Simulation summary

compound	symmetry	observed	functional	remark	result
Fe2OF4	I-42m, No. 121	-	r²SCAN+U	-	V/N 17.8 Å³/atom
tetragonal palladium(II) sulfide	-	-	DFT-PBE	-	net magnetization 0.00 Bohr magnetons per atom
FeOF	P-6m2	FeOF (tetragonal, P42/mnm): ordered moment 4.8 μB (for Fe, neutron diffraction)	r²SCAN+U	-	site magnetic moment (max.) 3.84 μB; net magnetization 0.00 T; energy advantage of parallel spin alignment over the best alternative arrangement -268.8 meV per magnetic atom
Ti2CP	P63/mmc, No. 194	-	DFT-r2SCAN	-	V/N 12.6 Å³/atom
BiCaRb	P4/nmm, No. 129	-	DFT-HSE06	-	theoretical direct gap Eg^dir 1.63 eV
NiYP	P63/mmc, No. 194	-	DFT-r2SCAN	-	V/N 16.9 Å³/atom
βII-lithium cobalt silicate	-	-	DFT-r2SCAN	-	theoretical direct gap Eg^dir 2.17 eV
ReVBr6	P31m, No. 157	-	r²SCAN+U+rVV10	-	crystal density 5.28 g/cm^3
PtCo2O6	P-31m, No. 162	-	DFT-r2SCAN	-	net magnetization 0.00 Bohr magnetons per atom
ThNiBeSi2	I-4m2	-	DFT-r2SCAN	-	modulus of rigidity 46 GPa; tensile modulus 124 GPa
L12 Al3Ho	-	Al3Ho (R-3m): volume 18.98 Å³/atom (diffraction)	DFT-PBE	-	V/N 19.1 Å³/atom
Ca2PtRhO6	P21/c	-	DFT-r2SCAN	-	net magnetization 0.00 Bohr magnetons per atom
NiFe2Si6	Cmmm, No. 65	-	DFT-PBE	-	net magnetization 0.00 Bohr magnetons per atom
RbPt2S3	R-3m	-	DFT-HSE06	-	theoretical band gap 2.15 eV
rhombohedral chromium(III) bromide	-	Curie temperature 33 K	r²SCAN+rVV10 fit to orders, Monte Carlo	-	Curie temperature TC by total-energy mapping 46 K
rammelsbergite (nickel diarsenide)	-	volume 16.29 Å³/atom (diffraction)	DFT-PBE	-	V/N 16.7 Å³/atom
Ag4Y4O9	Cm, No. 8	-	DFT-r2SCAN	-	site magnetic moment (max.) 0.72 μB; energy advantage of parallel spin alignment over the best alternative arrangement -27.5 meV per magnetic atom
FeGe2TaO8	Pm, No. 6	-	r²SCAN+U	-	V/N 10.3 Å³/atom
Cs3RhO3	P-1	-	DFT-r2SCAN	-	energy relative to competing phases 15 meV per atom
Zr3Te2S2Br4	P2/m, No. 10	-	DFT-r2SCAN	-	net magnetization 0.00 Bohr magnetons per atom
LaTeBr	Pnma	-	r²SCAN+D4	-	formation energy from the elements -2.08 eV atom⁻¹
ferric bromide	R-3, No. 148	ordered moment 4.9 μB (single crystal, for Fe, 4.8 K, single-crystal neutron diffraction)	DFT-PBE	-	site magnetic moment (max.) 3.68 μB; net magnetization 0.00 T; energy advantage of parallel spin alignment over the best alternative arrangement -46 meV per magnetic atom
SnHgK2	Cmcm, No. 63	-	DFT-HSE06	-	theoretical band gap 0.24 eV
aluminium vanadate	F-43m, No. 216	-	DFT-PBEsol	-	theoretical band gap 3.41 eV
Mn5Na2Cl12	C2/m, No. 12	-	r²SCAN+U+rVV10	the magnetic order is undecided	site magnetic moment (max.) 4.49 μB; net magnetization 0.00 T; energy advantage of parallel spin alignment over the best alternative arrangement -1.9 meV per magnetic atom
La4Pt2Cd2As5	R-3m	-	DFT-r2SCAN	-	V/N 24.7 Å³/atom
VCsBr3	P63/mmc, No. 194	volume 31.36 Å³/atom (diffraction)	r²SCAN+U+rVV10	-	V/N 31.0 Å³/atom
Pb2SrBa2O7	Cm, No. 8	-	DFT-r2SCAN	-	theoretical band gap 0.97 eV
VTiO3	R-3, No. 148	-	DFT-r2SCAN	-	formation energy from the elements -2.99 eV atom⁻¹
ceria (CeO2)	Fm-3m	volume 13.18 Å³/atom (298 K, diffraction)	DFT-PBE	-	V/N 13.6 Å³/atom
UB	Amm2, No. 38	-	DFT-r2SCAN	-	crystal density 15.53 g/cm^3; energy relative to competing phases 61 meV per atom; cohesive energy of the solid 6.21 eV atom⁻¹; Fermi-level density of states 1.01 per eV per atom
cesium tetrathioantimonate	P-421c, No. 114	-	DFT-r2SCAN	-	formation energy from the elements -1.08 eV atom⁻¹